Computed values

Formula & Space group & Functional & Mean atomic volume [Å³/atom] & measured \\
\hline
GaCoEr & Pnma, orthorhombic & DFT (r2SCAN) & 17.5 & volume = 17.64 Å³/atom (diffraction) \\
BiAl2Sb & R3m, rhombohedral & r2SCAN+rVV10 & 30.5 & - \\
MgNi3O4 & I4/mmm & r2SCAN+U & 9.2 & - \\
Heusler MnRh2Ge & Fm-3m, cubic & DFT (r2SCAN) & 13.8 & - \\
SnY2Te7 & Cmmm, orthorhombic & optB86b-vdW & 30.9 & - \\
Be2Sc2Se & P-6m2, hexagonal & DFT-PBEsol & 16.2 & - \\
InCd2PtPd2 & Pmc21, orthorhombic & DFT (r2SCAN) & 17.2 & - \\
Zr2O3 & Pmc21, orthorhombic & DFT-PBEsol & 11.1 & - \\